Computed values

* CsDyCdSe3 (Cmcm): revPBE+D3 volume 31 Å³/atom; vs observed: volume = 31.00 Å³/atom (153 K, diffraction)
* orthorhombic Ba₃Se₇Th (No. 44): DFT (r2SCAN) energy of formation -1.9 eV/atom